DFT-PBEsol predicts that Ag₂S₂Sr in No. 164 has a volume of 21.3 Å³ per atom.

DFT-r2SCAN predicts that Co₃Ge₄Pt in No. 6 has a volume of 13.7 Å³ per atom.

DFT-PBEsol gives Ag₃LaSb₂ in No. 164 a volume of 22.7 Å³ per atom.

DFT-PBEsol gives In₃O₆SnTi₂ in No. 12 a volume of 14.5 Å³ per atom.

PET-OMAD-S (machine-learned potential) predicts that C₂S₃SeY₈ in No. 12 has a volume of 22.5 Å³ per atom.

DFT-r2SCAN predicts that HfPtPd2 in P4/mmm has a volume of 15.8 Å³ per atom.

DFT-r2SCAN predicts that O₈TiZr₅ in No. 65 has a volume of 12.0 Å³ per atom.

PET-OMat-S (machine-learned potential) gives MgTaNi2 in P4/mmm a volume of 15.0 Å³ per atom.

Measurements on Pt3Rb2S4 (Fmmm) find a volume of 25.59 Å³/atom (diffraction). r2SCAN+rVV10 predicts that Pt₃Rb₂S₄ in No. 69 has a volume of 24.4 Å³ per atom.

DFT-r2SCAN predicts that Al₅CuRh₄ in No. 123 has a volume of 13.2 Å³ per atom.

PET-OMat-S (machine-learned potential) gives Ge₃Y in No. 63 a volume of 21.0 Å³ per atom.

DFT-r2SCAN gives AsBa₈H₄Sb₃ in No. 107 a volume of 31.4 Å³ per atom.